Computed values

formula & space group & case & expt. & theory & calculated lowest direct bandgap [eV] \\
\hline
GeSb2Se2Te2 & R3m & - & - & rev-vdW-DF2 & 0.353 \\
ScInN2 & R-3m & (10-10) surface, 3.8 Å film & - & DFT (PBE) & 0.409 \\
Na$_{4}$SSe & No. 123 & (101) surface, thickness t = 3.8 Å & - & HSE06@PBE & 3.024 \\
GeSc$_{2}$SeTe$_{3}$ & No. 44 & (010) surface, thickness t = 8.6 Å & - & DFT-LDA & 0.640 \\
gallium phosphide & - & thin film exposing the (110) face, ≈10 Å thick, P → As substitution at the outermost P sites & - & HSE06@PBE & 2.200 \\
cubic cadmium selenide & No. 216 & - & band gap 1.7 eV (sphalerite, 300 K, direct) & PBE0@PBE & 2.155 \\
lithium orthoantimonate & No. 139 & (100) surface, thickness t = 8.3 Å & - & DFT-LDA & 2.136 \\
SnSiO$_{4}$ & No. 20 & (110) surface, thickness t = 10.2 Å & - & HSE06@PBE & 4.581 \\
gallium aluminum nitride (GaAlN$_{2}$) & No. 156 & (11-20) surface, thickness t = 7.9 Å & - & PBE+D3(BJ) & 2.179 \\
YSc2InN4 & I-4m2 & (100) surface, 6.9 Å film & - & RPBE & 0.951 \\
CuGaS2 & Pmn21 & (100) surface, 5.7 Å film & bulk CuGaS2 (chalcopyrite, I-42d): band gap 2.38 eV (298 K) & PW91 & 1.069 \\
BiSbSeTe$_{2}$ & No. 160 & two-dimensional (2D) nanosheet, 2-layer stack & - & HSE06@PBE & 0.732 \\
RbAgHfTe3 & P21/m & (010) surface, 12.5 Å film & - & hybrid DFT (HSE06) & 1.627 \\
MgScAlO4 & R3m & (11-20) surface, 4.9 Å film & - & DFT (PBE) & 3.323 \\
Sc2TiSiO7 & Cm & (010) surface, 13.1 Å film & - & DFT (PBEsol) & 3.712 \\
α-Ga2O3 & R-3c & (0001) surface, 9.0 Å film & bulk Ga2O3 (α (corundum), R-3c): smallest direct gap 5.3 eV & PBE0@PBE & 5.463 \\
Sn3S4Se2 & Cm & - & - & PBE+D3(BJ) & 1.052 \\
arsenic triselenide & No. 12 & - & As2Se3 (phase not stated): smallest direct gap 2.2 eV (single crystal, optical absorption and photoconduction) & PBE0@PBE & 1.653 \\
potassium yttrium sulfide (KYS$_{2}$) & No. 166 & (11-20) surface, thickness t = 6.1 Å & - & hybrid DFT (HSE06) & 2.849 \\
zirconium titanate & No. 119 & (100) surface, thickness t = 7.7 Å & bulk ZrTiO4 (alloy, Pbcn): band gap 3.65 eV (diffuse reflectance at room temperature) & hybrid DFT (HSE06) & 4.937 \\
wurtzite gallium nitride & - & - & band gap 3.4 eV (bulk) & HSE06@PBE & 2.929 \\
yttrium scandium aluminum nitride (YScAlN$_{3}$) & No. 156 & (11-20) surface, thickness t = 6.4 Å & - & DFT (PBE) & 1.690 \\
RbNaTiF6 & F-43m & - & - & hybrid DFT (HSE06) & 6.959 \\
ilmenite-type zinc metatitanate & - & (0001) surface, thickness t = 9.2 Å & bulk ZnTiO3 (R-3): band gap 3.1 eV & DFT (PBEsol) & 3.220 \\
LiO$_{4}$I & No. 88 & - & - & PBE0@PBE & 4.413 \\
matlockite-type SrFCl & - & (100) surface, thickness t = 10.4 Å & - & HSE06@PBE & 6.425 \\
AlPO4 & I-4 & - & - & DFT (PBEsol) & 5.741 \\
α-cristobalite-like carbon dioxide & - & - & - & DFT-LDA & 6.557 \\
magnesium zinc oxide (MgZn$_{5}$O$_{6}$) & No. 157 & (10-10) surface, thickness t = 14.8 Å & - & HSE06@PBE & 3.050 \\
delta-gallium selenide & - & two-dimensional (2D) nanosheet, 4-layer stack & GaSe (P63mc): band gap 2.3 eV (film, 3 layers, 77 K, scanning tunnelling spectroscopy) & HSE06@PBE & 1.985 \\
lonsdaleite silicon & - & (10-10) surface, hydrogen-terminated film, 16.6 Å thick & bulk Si (diamond, Fd-3m): smallest direct gap 3.4 eV (approximate) & HSEsol & 1.212 \\
zabuyelite (lithium carbonate) & No. 15 & (001) surface, thickness t = 5.6 Å & bulk Li2CO3 (C2/c): optical gap 7.5 eV (roughly, between 7.1 and 7.6 eV by the onset's assumed shape, at 295 K, by reflection electron energy loss spectroscopy) & PBE0@PBE & 7.540 \\